Computed values

Formula  Space group  Case  Theory  Remark  Result  measured
LaAgCu4  F-43m  -  PET-OMat-S (machine-learned potential)  -  K0 88 GPa  -
Sn4STe3  R-3m  under uniaxial strain of -1% in the [11-20] direction  HSE06  -  calculated energy gap 0.00 eV  -
BaNiO3  P63mc  +3% uniaxial strain along [11-20], other dimensions held  PBEsol  doubtful  static k value 24.6  -
SrCu3Ag2  Imm2  -  MS-B86bl  -  volume 18.3 Å³/atom  -
NaLiZnS2  P3m1  -  LDA  doubtful: it includes the strain energy of another functional's geometry  formation enthalpy -1.16 eV/atom  -
Mg2CdZnO4  R3m  under uniaxial strain of +3% in the [0001] direction  HSE06  -  calculated min. direct gap 2.853 eV  -
CdSiN2  I-42d  at 5 GPa  LDA  -  volume 11.1 Å³/atom  -
Cu2HgSiSe2Te2  C2  -  r2SCAN  without LO-TO splitting  highest-frequency Γ mode without LO–TO splitting 383 cm-1  -
CsRbTeF6  P3  -  DD-RSH-CAM  -  calculated min. direct gap 9.014 eV  -
GaGeO3  P-31m  -  PBEsol  doubtful  lattice thermal conductivity κL along c at room temperature 18.99 W/mK  -
YAlO3  P3m1  (0001)-plane biaxial strain: -2%  r2SCAN  -  E_strain 10.50 meV per atom; half-trace of the in-plane stress tensor (compression negative) -6.864 GPa  -
ZrNiCuAl  P6_3mc  -  r2SCAN  -  phonon resistivity ρph perpendicular to c at room temperature 36.50 μΩ cm; phonon-limited resistivity along the c axis at room temperature 90.54 μΩ cm; electron-phonon coupling strength λ 0.409; electron MFP at room temperature 4.336 nm  -
Ba4MgTe5  R-3m  -  r2SCAN  -  ρ 5.015 g/cm³; mean nearest-neighbor separation 3.396 Å; lattice constant a 4.833 Å; lattice constant c 59.50 Å; mean Te-site bond distance (CN = 6) 3.429 Å  -
hcp Ir  P6_3/mmc  -  r2SCAN  -  volume 14.4 Å³/atom  Ir (Fm-3m): volume = 14.15 Å³/atom (diffraction)
PtAg3  Pm-3m  under uniaxial strain of -1% in the [001] direction  HSE06  -  lowest Γ-point phonon frequency excluding acoustic modes (imaginary reported as negative) 108.8 cm-1  -
SrMg2P2  P-3m1  -  HSE06  -  calculated min. direct gap 2.995 eV  -